Calculated properties

PBEsol run on cubic MgTiF6 (Fm-3m) finished: Poisson's ratio (Hill average) = 0.283, longitudinal speed of sound in a polycrystal = 7.081 km/s, transverse speed of sound in a polycrystal = 3.898 km/s, elastic Debye temperature = 533.0 K
SCAN+rVV10 run on layered perovskite K2SrTa2O7 finished: volume = 14.2 Å³ per atom [lab value: volume 14.42 Å³/atom (diffraction)]
r2SCAN run on orthorhombic Ta2WVC4 (Amm2) finished: volume = 10.7 Å³ per atom
HSE12 run on beta-Bi2Ti4O11, -0.5% strain applied along the [010] axis finished: theoretical band gap = 4.02 eV [lab value: unstrained Bi2Ti4O11 (monoclinic, C2/c): optical gap 3.24 eV (powder, UV-Vis diffuse reflectance)]
LDA run on BaMgSnSe4 (P4/nbm), on the lattice of BaMgTiSe4 finished: theoretical smallest direct gap = 1.531 eV
HLE17 run on tetragonal Cu2CdSiSe4 (I-42m) finished: mean electron mass = 0.15 electron masses
HSEsol run on monoclinic Sn5GeSi4C2 (Cm), biaxial ε_∥ = +2%, (001) plane finished: theoretical band gap = 0.00 eV
r2SCAN run on Li2AgAsS4 (I-42m), +1.5% biaxial strain in the (100) plane finished: lattice constant c = 10.58 Å, density = 3.199 g/cm³, mean distance to the nearest neighbour = 2.294 Å, shortest distance from As to its first shell of neighbours = 2.187 Å, longest distance from As to its first shell of neighbours = 2.187 Å, strain normal to the (100) plane = -1.820 %